Calculated properties

We ran GGA-PBE on ordered Sr0.5Ca0.5TiO3 in P4/mmm and found that its volume is 12.0 Å³/atom. Experiment gives CuSe (P63/mmc) a volume of 19.31 Å³/atom (diffraction). We ran PBE+D3(BJ) on CuSe in Fm-3m and found that its volume is 16.2 Å³/atom. Experimentally, Au (Fm-3m) has a volume of 16.96 Å³/atom (diffraction). When Au in Im-3m is calculated with RPBE, the volume is 18.7 Å³/atom. When V2AlC MAX phase ((0001) in-plane biaxial strain of -1%) is calculated with GGA-PBE, the volume is 11.9 Å³/atom. When ordered Sn0.5Ge0.5Se in Cm is calculated with GGA-PBEsol, the volume is 23.9 Å³/atom. We ran PBE+D3(BJ) on SnCdTe2 in P-6m2 and found that its volume is 37.3 Å³/atom. As measured, unstrained ThGa2 (P6/mmm) has a volume of 22.17 Å³/atom (diffraction). When ThGa2 in P6/mmm ((0001) in-plane biaxial strain of +0.75%) is calculated with GGA-PBEsol, the volume is 21.7 Å³/atom. When In4PAs3 in Cmm2 (+2.4% biaxial strain in the (100) plane) is calculated with PET-OMAD-S+D3(BJ) (machine-learned potential), the volume is 27.5 Å³/atom. As measured, Li3PO4 (Pmn21) has a volume of 9.72 Å³/atom (diffraction). We ran LDA on β-Li3PO4 and found that its volume is 9.3 Å³/atom. As measured, GaP (F-43m) has a volume of 20.24 Å³/atom (diffraction). When zinc-blende GaP in F-43m is calculated with GGA-PBE, the volume is 20.8 Å³/atom. We ran optB88-vdW on Sr2MnCoO6 in Fm-3m and found that its volume is 11.1 Å³/atom. When TiWO5 in Pmma is calculated with GGA-PBE, the volume is 12.1 Å³/atom. When unstrained NiSc (Pm-3m) is measured, the volume is 15.94 Å³/atom (diffraction). When NiSc in Pm-3m ((001) in-plane biaxial strain of +1.5%) is calculated with GGA-PBEsol, the volume is 15.5 Å³/atom. When MnI2 in C2/m is calculated with LDA, the volume is 30.9 Å³/atom. We ran PET-MAD-S 1.6 (machine-learned potential) on La2YScO6 in Amm2 (at 15 GPa) and found that its volume is 13.6 Å³/atom. We ran MACE-MPA-0 (machine-learned potential) on GaB3As4 in P3m1 and found that its volume is 15.9 Å³/atom. Experimentally, Ag2CrO4 (Pnma) has a volume of 13.99 Å³/atom (diffraction). When Ag2CrO4 in Cmcm is calculated with GGA-PBEsol, the volume is 13.4 Å³/atom. We ran r²SCAN on Cs2RbTaSe8 in I-42m and found that its volume is 34.3 Å³/atom. We ran GGA-PBEsol on BaSiSb2 in P3m1 and found that its volume is 34.0 Å³/atom. We ran GFN1-xTB (tight binding) on zinc-blende AlP in F-43m and found that its volume is 21.5 Å³/atom. As measured, LaAlO3 (Pm-3m) has a volume of 11.08 Å³/atom (diffraction). When LaAlO3 in Imma is calculated with GGA-PBE, the volume is 11.2 Å³/atom. We ran GGA-PBE on WCr3O8 in Pm and found that its volume is 11.3 Å³/atom. When CaH2 (Pnma) at ambient pressure is measured, the volume is 12.23 Å³/atom (293 K, diffraction). When CaH2 in P4_2/nmc (under an applied pressure of 16 GPa) is calculated with GGA-PBE, the volume is 10.5 Å³/atom. In the lab, HCrO2 (Pmn21) shows a volume of 7.82 Å³/atom (diffraction). We ran GGA-PBE on HCrO2 in Pnma and found that its volume is 8.3 Å³/atom. We ran MACE-MPA-0 (machine-learned potential) on CaSc2ZrO6 in R32 and found that its volume is 12.6 Å³/atom. In the lab, unstrained Se (P3121) shows a volume of 26.10 Å³/atom (diffraction). When trigonal Se in P3_221 ((0001) in-plane biaxial strain of -0.8%) is calculated with PBEsol+D3, the volume is 23.4 Å³/atom. Experimentally, unstrained Bi (R-3m) has a volume of 35.39 Å³/atom (diffraction). We ran vdW-DF on rhombohedral Bi in R-3m (-1% biaxial strain in the (0001) plane) and found that its volume is 41.0 Å³/atom. When Ta3TiVC5 in I4mm (+1.5% uniaxial deformation along [001]) is calculated with MACE-MPA-0 (machine-learned potential), the volume is 10.7 Å³/atom. When GeSi3C3Sn in Cm ((100) in-plane biaxial strain of -0.5%) is calculated with GGA-PBE, the volume is 14.0 Å³/atom. When ordered NiGe0.125Si0.875 in Pm ((100) in-plane biaxial strain of -3%) is calculated with r²SCAN, the volume is 11.7 Å³/atom. When unstrained CuInO2 (R-3m) is measured, the volume is 13.60 Å³/atom (diffraction). When delafossite CuInO2 ((0001) in-plane biaxial strain of +1.5%) is calculated with r²SCAN, the volume is 14.0 Å³/atom. We ran PET-OMAD-S (machine-learned potential) on GeSc2Se2Te2 in Imm2 and found that its volume is 25.4 Å³/atom.